{"compound": "manganous oxide", "space_group": "P4₂/mmc", "method": "SevenNet-0 (machine-learned potential)", "remark": "not the ground state; without LO-TO splitting", "ω_max(Γ) [cm^-1]": 407, "experimental value": "MnO (antiferromagnetic, rhombohedrally distorted rocksalt, Fm-3m): highest zone-centre phonon = 292 cm⁻¹ (single crystal, 5 K, far-infrared reflectivity)"}
{"compound": "InAl₂P₂As", "space_group": "I4̄m2", "system": "-2.4% uniaxial strain parallel to [110]", "method": "PBEsol", "remark": "without LO-TO splitting", "ω_max(Γ) [cm^-1]": 424}
{"compound": "chalcopyrite MgGeSb₂", "system": "under an applied pressure of 1.5 GPa", "method": "MACE-MPA-0 (machine-learned potential)", "remark": "without LO-TO splitting", "ω_max(Γ) [cm^-1]": 259}
{"compound": "ferruccite (NaBF4)", "space_group": "Cmcm", "method": "r²SCAN", "remark": "without LO-TO splitting", "ω_max(Γ) [cm^-1]": 1106}
{"compound": "CuAu-I-type GaAs₀.₅Sb₀.₅", "method": "PBEsol", "remark": "without LO-TO splitting", "ω_max(Γ) [cm^-1]": 238}
{"compound": "barium disulfide", "space_group": "Immm", "system": "under biaxial strain of +3.6% in the (010) plane", "method": "PBEsol", "remark": "without LO-TO splitting", "ω_max(Γ) [cm^-1]": 480, "experimental value": "BaS2 (C2/c): highest zone-centre phonon = 474 cm⁻¹ (nanostructure, Raman)"}
{"compound": "KHF", "space_group": "C2/m", "method": "r²SCAN", "remark": "without LO-TO splitting", "ω_max(Γ) [cm^-1]": 4262}
{"compound": "RbNaMgO₂", "space_group": "C2/c", "system": "under an applied pressure of 5 GPa", "method": "PBEsol", "remark": "without LO-TO splitting", "ω_max(Γ) [cm^-1]": 614}
{"compound": "Ba₂WO₄", "space_group": "I4/mmm", "method": "HSE06", "remark": "without LO-TO splitting", "ω_max(Γ) [cm^-1]": 630}
{"compound": "Mn4HgSTe4", "space_group": "R3m", "method": "MACE-MPA-0 (machine-learned potential)", "remark": "not the ground state; without LO-TO splitting", "ω_max(Γ) [cm^-1]": 262}
{"compound": "BaCaNi", "space_group": "P2₁/m", "system": "-2% uniaxial strain parallel to [100]", "method": "GAM", "remark": "without LO-TO splitting", "ω_max(Γ) [cm^-1]": 179}
{"compound": "Co₂AgAl", "space_group": "P3m1", "system": "+1% uniaxial strain parallel to [11̄00]", "method": "SevenNet-l3i5 (machine-learned potential)", "remark": "without LO-TO splitting", "ω_max(Γ) [cm^-1]": 307}
{"compound": "Ba3Hf2ZrO9", "space_group": "Cmmm", "method": "SevenNet-l3i5 (machine-learned potential)", "remark": "without LO-TO splitting", "ω_max(Γ) [cm^-1]": 735}
{"compound": "PbSnSSe", "space_group": "R3m", "system": "under an applied pressure of 0.5 GPa", "method": "r²SCAN", "remark": "without LO-TO splitting", "ω_max(Γ) [cm^-1]": 231}
{"compound": "AlB2-type vanadium diboride", "method": "HSE12s", "remark": "without LO-TO splitting", "ω_max(Γ) [cm^-1]": 955}
{"compound": "Zr₂TiS₃Se₃", "space_group": "R3", "method": "rVV10", "remark": "without LO-TO splitting", "ω_max(Γ) [cm^-1]": 308}
{"compound": "RbK₂I₃", "space_group": "P3̄m1", "method": "vdW-DF", "remark": "without LO-TO splitting", "ω_max(Γ) [cm^-1]": 128}
{"compound": "L10 TaIr", "method": "LDA", "remark": "without LO-TO splitting", "ω_max(Γ) [cm^-1]": 187}
{"compound": "zinc-blende ZnSe", "space_group": "F4̄3m", "system": "+3% uniaxial strain parallel to [001]", "method": "SOGGA", "remark": "without LO-TO splitting", "ω_max(Γ) [cm^-1]": 212, "experimental value": "unstrained ZnSe (zinc blende, F-43m): highest zone-centre phonon = 205 cm⁻¹ (powder, 300 K, Raman scattering)"}
{"compound": "CaMn₂NAs", "space_group": "Cmcm", "method": "PBEsol", "remark": "without LO-TO splitting", "ω_max(Γ) [cm^-1]": 805}
{"compound": "KInO₂", "space_group": "P6₃/mmc", "system": "+2% equibiaxial strain in (112̄0), other strain components zero", "method": "r²SCAN", "remark": "without LO-TO splitting", "ω_max(Γ) [cm^-1]": 497}
{"compound": "Ba₄Zn₂SbAsBi₂", "space_group": "Cm", "system": "keeping the Sr₄Zn₂SbAsBi₂ lattice", "method": "r²SCAN", "remark": "without LO-TO splitting", "ω_max(Γ) [cm^-1]": 218}
{"compound": "Mg₂Cd₂BeTe₅", "space_group": "R3m", "method": "PBEsol", "remark": "without LO-TO splitting", "ω_max(Γ) [cm^-1]": 465}
{"compound": "ordered W₀.₅Mo₀.₅O₃", "space_group": "R3m", "method": "AM05", "remark": "without LO-TO splitting", "ω_max(Γ) [cm^-1]": 1039}